First-principles data

At the PET-OMat-S (machine-learned potential) level, Ti3SeS2 (P-6m2) (-1% uniaxial strain along [0001]) shows an average volume per atom of 15.6 Å3/atom.

At the DFT-PBEsol level, lutetium yttrium aluminum oxide (LuYAl2O6) (P4/mmm) (at a pressure of 8 GPa) shows an average volume per atom of 9.5 Å3/atom.

At the SevenNet-0 (machine-learned potential) level, sodium tin oxide (Na2Sn2O3) (R-3m) shows an average volume per atom of 18.6 Å3/atom.

Measurements on AuZn (Pm-3m) find a volume of 16.23 Å³/atom (diffraction). At the DFT-PBEsol level, B2 AuZn shows an average volume per atom of 15.3 Å3/atom.